Computed values

According to r2SCAN, Mn4GaC2As in P-6m2 (external pressure of 3 GPa) has a volume per atom of 11.2 Å³/atom. According to r2SCAN, SrNb2S6 in P-31m has a volume per atom of 24.9 Å³/atom. At the PBEsol level, HfScRu in Pmmm (-0.75% strain applied along the [010] axis) shows a volume per atom of 18.1 Å³/atom. According to vdW-DF3-opt2, Ta2MoS4Se2 in P3m1 has a volume per atom of 20.2 Å³/atom. At the r²SCAN+D3(BJ) level, O in P4_2/mnm (external pressure of 8 GPa) shows a volume per atom of 11.5 Å³/atom. According to HSE06, Rb2I3BrF2 in Pmm2 has a volume per atom of 35.3 Å³/atom. At the r²SCAN+rVV10 level, SnBrI in Pnma shows a volume per atom of 34.2 Å³/atom. At the PBEsol level, SrHOI in C2/m shows a volume per atom of 23.1 Å³/atom. According to PBEsol, Co3Pd4Ni in Pmm2 (+0.5% strain applied along the [010] axis) has a volume per atom of 12.7 Å³/atom. At the r2SCAN level, NaLiTa2O6 in R3 (R3 configuration, 50% heteroatomic pairs) shows a volume per atom of 12.2 Å³/atom. At the r2SCAN level, Ga3B3As4P2 in P3m1 shows a volume per atom of 17.3 Å³/atom. According to HSE06, Y2ZnPtO6 in C2/m has a volume per atom of 11.9 Å³/atom. At the r2SCAN level, Cr2NiIr5 in I4/mmm shows a volume per atom of 13.4 Å³/atom. According to r²SCAN+rVV10, WNb3S7Te in Pm has a volume per atom of 20.3 Å³/atom. According to r2SCAN, CoPt6Sn in P4/mmm ((001) biaxial strain, ε = -1%) has a volume per atom of 15.4 Å³/atom. At the r2SCAN level, CsLiTeBr4Cl2 in C2 (external pressure of 2 GPa) shows a volume per atom of 32.6 Å³/atom. At the PET-OMat-S (machine-learned potential) level, Mn3PdNi4 in Pmm2 (remark: not the ground state) shows a volume per atom of 12.2 Å³/atom. At the HSE06+D3 level, ordered BBr1.5I1.5 in Pm (external pressure of 4 GPa) shows a volume per atom of 27.9 Å³/atom. At the SevenNet-0 (machine-learned potential) level, VNi5 in Cmmm (+1.5% strain applied along the [001] axis) shows a volume per atom of 11.0 Å³/atom. According to SevenNet-0 (machine-learned potential), Mo2AlN in P6_3/mmc (remark: doubtful: it relaxed to a cell whose proportions differ from the given one's by over 8%) has a volume per atom of 12.8 Å³/atom. At the PBEsol level, CsCl-type VRu shows a volume per atom of 13.1 Å³/atom. In the lab, it shows a volume of 13.50 Å³/atom (diffraction). At the r2SCAN level, Sr7Bi3O2 in I4/mmm shows a volume per atom of 30.4 Å³/atom. According to r2SCAN, Sr2Ti2Sb2OF2 in I4/mmm (+0.75% biaxial strain in the (001) plane) has a volume per atom of 19.8 Å³/atom. According to rev-vdW-DF2, ordered InSe0.5S0.5 in P2_1/m has a volume per atom of 28.5 Å³/atom. According to SevenNet-0 (machine-learned potential), Hf2TiSiO8 in Cmm2 has a volume per atom of 11.0 Å³/atom. According to r²SCAN+D3(BJ), COSe in R3m has a volume per atom of 23.0 Å³/atom. According to vdW-DF, LaCuAl4Ge2 in R-3m has a volume per atom of 21.2 Å³/atom. At the EAM (force field) level, PdCu2Al3 in P4/mmm ((001) biaxial strain, ε = -1.6%) (remark: doubtful: it relaxed to a cell whose proportions differ from the given one's by over 8%) shows a volume per atom of 15.0 Å³/atom. According to HSE06, Ba2CaB6O12 in R-3 has a volume per atom of 12.7 Å³/atom. Measurements on it find a volume of 12.48 Å³/atom (diffraction). According to HSE06, NiAlPb in F-43m has a volume per atom of 18.2 Å³/atom. At the LDA level, InAl3As2P2 in P3m1 (-1.5% strain applied along the [11-20] axis) shows a volume per atom of 22.3 Å³/atom. At the r2SCAN level, Hf2IrPtCu2Al2 in Pmmm shows a volume per atom of 15.5 Å³/atom.